Simulation summary

formula & space group & case & experimental value & method & remark & result \\
\hline
Cu6SeS5 & P3m1 & +3% shear strain between [0001] and [1-100] & - & WC & - & near-Fermi-level density of states (DOS, window half-width ≈ 0.4 eV) 0.311 states/eV per atom \\
Ta2W3Ge5Si5 & Cm & -1.2% uniaxial strain along [010] & - & r2SCAN meta-GGA & - & near-Fermi-level density of states (DOS, window half-width ≈ 0.4 eV) 0.229 states/eV per atom \\
zirconium silicate (ZrSiO4) & F-43m & - & ZrSiO4 (I41/amd): volume = 10.88 Å³/atom (diffraction) & PET-MAD-S 1.6 (machine-learned potential) & - & atomic volume 23.2 A^3/atom \\
Mg4H7F & Amm2 & -1.5% [010] uniaxial strain, lateral dimensions fixed & - & DFT-LDA & - & theoretical E_g 3.61 eV \\
CdNi2Sm2 & P4/mbm & - & - & DFT (PBE) & - & E_form -0.39 eV/atom \\
lanthanum aluminate (LaAlO3) & R-3 & - & - & WC & - & electron band mass 2.17 m₀ \\
NiEu4Mg & F-43m & - & - & PBE+U & - & E_form -0.07 eV/atom \\
Ge2Sc2Te5 & P-3m1 & - & - & DFT-LDA & - & E_form -0.71 eV/atom \\
ordered Cd0.5Zn0.5SiO3 & C2/c & - & - & DFT (PBEsol) & - & atomic volume 11.3 A^3/atom \\
RhMo & R-3m & - & - & PBE+SOC & - & near-Fermi-level density of states (DOS, window half-width ≈ 0.2 eV) 0.904 states/eV per atom; Fermi-surface average of v_F 5.887 10⁵ m/s \\
CrWSi4 & Cmmm & +1.6% biaxial strain in (001), no Poisson relaxation & - & WC & - & near-Fermi-level density of states (DOS, window half-width ≈ 0.2 eV) 0.116 states/eV per atom \\
AlCu2Pt & C2/m & +2% [100] uniaxial strain, lateral dimensions fixed & - & DFT (PBE) & - & average nearest-neighbor distance 2.600 Å; shortest bond length from Al to its first coordination sphere 2.602 Å; longest center-to-vertex distance in the Al coordination polyhedron 2.887 Å \\
GaB5N4P2 & Amm2 & P = 4.5 GPa & - & PBE+D3(BJ) & - & a 6.015 Å; lattice parameter b 2.801 Å; lattice constant c 15.05 Å; mass density 3.167 g/cm³; average nearest-neighbor distance 1.564 Å \\
AgInV2O6 & P4/mmm & - & - & PBE+U & doubtful & largest single-site spin moment (m_max) 0.942 μB \\
WHfO5 & Pm & (100) biaxial strain, ε = -1.5% & - & DFT (PBE) & - & total energy per atom referenced to zero strain 4.788 meV per atom; mean biaxial stress (tension positive) -3.384 GPa \\
ordered Sb2S0.5SeTe1.5 & - & sheet & - & DFT (PBE) & - & mean 2D Young's modulus 61.71 N/m \\